With PBEsol, we obtain for Ni2AuIn3 in Cccm, no. 66 (pressure: 2.5 GPa) a mean density of states in a window of roughly ±0.4 eV centred on E_F of 0.437 states/eV per atom.
Calculations on a free-standing 2D crystal of VSe2 (vanadium diselenide) with LDA (remark: doubtful) yield a mean density of states in a window of roughly ±0.2 eV centred on E_F of 0.782 states/eV per atom and a maximum local spin moment of 0.261 Bohr magnetons.
With PBEsol, we obtain for CsCl-type InSb in Pm-3m a theoretical energy band gap of 0.0 eV. When InSb (sphalerite, F-43m) is measured, the band gap is 0.17 eV (300 K, direct).
With PBEsol, we obtain for ordered Ge0.25Si0.75O2 in C2/m, no. 12 (+0.5% equibiaxial strain in (100)) a CBM effective mass of 0.43 m_0.
With PBE+U, we obtain for K6TiVO7 in Pc a maximum local spin moment of 0.940 Bohr magnetons.
Calculations on ordered Sn0.5Ge0.25Si0.25 in R3m, no. 160 with GFN1-xTB (tight binding) yield a lowest q = 0 optical phonon frequency ν_opt (minus sign if imaginary) of 11.01 cm^-1.
With PBE, we obtain for sapphire (alumina) a lowest q = 0 optical phonon frequency ν_opt (minus sign if imaginary) of 283.5 cm^-1 and an average high-frequency dielectric constant of 3.286. In the lab, Al2O3 (R-3c) shows an electronic permittivity of 3.1 (single crystal, 300 K).
With GFN1-xTB (tight binding), we obtain for zinc-blende GaP in F-43m (-1% uniaxial strain along [110]) (remark: without LO-TO splitting) a highest optical phonon frequency at Γ of 306 cm^-1. Experimentally, unstrained GaP (zinc blende, F-43m) has a highest zone-centre phonon of 367.3 cm⁻¹ (300 K, Raman scattering).
With PBEsol, we obtain for TlCuO in P4_322, no. 95 a formation enthalpy of -0.4 eV/atom.
With PBE+D3(BJ), we obtain for ZrSSe in C2/m, no. 12 (uniaxial [010] strain of +1.5%, laterally clamped) a theoretical lowest direct bandgap of 0.574 eV.
With PBE, we obtain for paraelectric hexagonal yttrium manganite (under biaxial strain of +2% in the (10-10) plane, other dimensions fixed) a magnetic moment of 0.8 μ_B/atom. In experiments on YMnO3 (hexagonal, P63cm), the saturation moment per atom is 0.04 μB (in a saturating field, average per Mn over oxygen-deficient strained film on Al2O3 with coexisting ferromagnetic and antiferromagnetic regions, SQUID magnetometry).
Calculations on In4AlBAs6 in P3m1 with PET-OMAD-S (machine-learned potential) yield a polycrystalline shear modulus in the Voigt-Reuss-Hill approximation of 24.39 GPa, a polycrystalline Young's modulus (Hill) of 64.48 GPa, a single-crystal elastic constant C11 of 86.72 GPa, a single-crystal elastic constant C12 of 47.05 GPa, a single-crystal elastic constant C13 of 37.50 GPa and a single-crystal elastic constant C33 of 128.8 GPa.
Calculations on PbSnSeTe in P4/mmm (+1.5% biaxial strain in the (001) plane) with LDA yield an energy relative to the unstrained structure of 5.756 meV/atom and an average in-plane stress (σ_xx + σ_yy)/2 (tensile > 0) of 2.030 GPa.
Calculations on a free-standing 2D crystal of CdMnCl4 (uniaxial strain ε_yy = +1%, y in-plane and ⊥ shortest lattice vector) with HSE06 yield a magnetic moment of 0.8 μ_B/atom.
With PBE, we obtain for hexagonal perovskite cesium magnesium chloride (+1% equibiaxial strain in (0001)) a CBM effective mass of 0.39 m_0.
With LDA+SOC, we obtain for H2S (hydrogen sulfide) in P4_2nm, no. 102 a CBM effective mass of 0.35 m_0.